- chromium(III) nitride (No. 139), at 2.5 GPa: PBEsol volume 8.4 Å³/atom; vs experiment: CrN (Fm-3m) at ambient pressure: volume 8.92 Å³/atom (diffraction)
- SnMgO2 (P4mm), at 4 GPa: RPBE+D3 volume 15.4 Å³/atom
- ordered Ge$_{0.2}$Si$_{0.8}$ (No. 166): PBEsol volume 20.5 Å³/atom
- KAg$_2$PS$_4$ (No. 121): PBEsol volume 21.9 Å³/atom; vs experiment: volume 22.56 Å³/atom (diffraction)
- HoFeGa$_3$ (No. 123): PBE volume 17.0 Å³/atom
- chalcopyrite magnesium silicon diphosphide: LDA volume 20.4 Å³/atom; vs experiment: volume 20.65 Å³/atom (diffraction)
- C15 CaPd$_2$ (No. 227), at 1.5 GPa: r2SCAN volume 18.6 Å³/atom
- ordered GaSb$_{0.5}$As$_{0.5}$ (No. 31): PET-OMat-S (machine-learned potential) volume 26.8 Å³/atom
- CoPd (P-6m2): PBEsol volume 12.8 Å³/atom
- IrCo$_2$Al (No. 123): PBEsol volume 11.8 Å³/atom
- AuCu2SbO4 (P2/m): RPBE volume 14.5 Å³/atom
- Ti4Si3Ge (P2/m), +1% biaxial strain in the (100) plane: PBE volume 15.2 Å³/atom
- rock-salt RbBr (Fm-3m), +1.5% biaxial strain in the (110) plane: LDA volume 38.4 Å³/atom; vs experiment: unstrained RbBr (Fm-3m): volume 40.65 Å³/atom (diffraction)
- ordered Hf$_{0.5}$Ti$_{0.5}$S$_2$ (No. 7): LDA volume 17.6 Å³/atom
- Hf3SnO8 (Amm2): SevenNet-0 (machine-learned potential) volume 11.5 Å³/atom
- Fe$_2$Ni$_5$ (No. 166), +0.75% (11$\bar{2}$0) biaxial strain: PBEsol volume 10.7 Å³/atom
- Al$_2$Ru (No. 225): BLYP volume 17.9 Å³/atom
- lithium fluoride: LDA volume 7.5 Å³/atom; vs experiment: volume 8.17 Å³/atom (diffraction)
- Ti4GeSi7 (C2): PET-OMat-S (machine-learned potential) volume 14.4 Å³/atom
- VNbO$_4$ (No. 119): SevenNet-l3i5 (machine-learned potential) volume 12.9 Å³/atom
- Fe$_3$Co$_2$Ni (No. 123), +3% (001) biaxial strain: MEAM (force field) volume 11.8 Å³/atom
- elemental rhodium: r2SCAN volume 13.9 Å³/atom; vs experiment: volume 13.75 Å³/atom (diffraction)
- L12 TiPd3 (Pm-3m): LDA volume 14.1 Å³/atom; vs experiment: volume 13.94 Å³/atom (diffraction)
- Ge$_2$SiN$_4$ (No. 11): LDA volume 11.3 Å³/atom